First-principles data

With DFT-LDA, we obtain for WTi₃O₈ in Cm (-1.6% biaxial strain in the (001) plane) a lattice parameter a of 9.618 Å, a b of 3.838 Å, a cell parameter along the c axis of 7.548 Å, a theoretical density of 5.855 g/cm3, a mean nearest-neighbour (NN) spacing of 1.908 Å and a shortest O nearest-neighbour distance of 1.884 Å.
Calculations on TaNbC₂ in P-6 with PET-OMAD-S (machine-learned potential) yield a volume per atom of 12.0 Å³/atom.
With PET-OMat-S (machine-learned potential), we obtain for Ni₃Pb₂S₂ in R-3m (+1% biaxial strain in the (0001) plane) a volume per atom of 18.4 Å³/atom. In the lab, unstrained Ni3Pb2S2 (R-3m) shows a volume of 17.51 Å³/atom (diffraction).
Calculations on K₄Co₃O₅ in P-1 with PBE+U yield a net magnetic moment μ of 0.00 μ_B/atom.
Calculations on AgInCl4 in R-3m with PBE+D3(BJ) yield a calculated direct band gap of 1.561 eV.
Calculations on Li₂S in Fm-3m (on the lattice of Li2Se) with PBE0 yield a calculated direct band gap of 5.151 eV.
Calculations on ferroelectric LiTaO₃ in R3c with GW (G0W0@PBE) yield a calculated direct band gap of 5.301 eV. As measured, it has a smallest direct gap of 4.9 eV (298 K).
Calculations on BaNCTeCl in P21/m (+2.4% biaxial strain in the (100) plane, other dimensions held) with mBJ yield a calculated VBM–CBM gap of 3.54 eV.
With PBE+U, we obtain for CsVMo₂O₈ in P-3m1 (at 4 GPa) a largest local spin magnetic moment μ_spin of 1.712 Bohr magnetons.
With DFT (PBEsol), we obtain for MgCdZnS₃ in P3m1 (+2.4% biaxial strain in the (0001) plane, other dimensions held) a CBM effective mass of 0.16 m_e.
Calculations on Cu₂PbTiO₄ in I-4m2 (at 5 GPa) with DFT (PBE) yield a lattice parameter a of 4.131 Å, a cell parameter along the c axis of 11.89 Å, a theoretical density of 7.303 g/cm3, a mean nearest-neighbour (NN) spacing of 2.079 Å, a shortest O nearest-neighbour distance of 1.936 Å and a largest O–ligand distance in the first coordination shell of 2.066 Å.
Calculations on Ge₄S₂SeTe in Pm (+1% biaxial strain in the (001) plane) with rev-vdW-DF2 (remark: doubtful) yield an elastic strain energy of 1.182 meV/atom.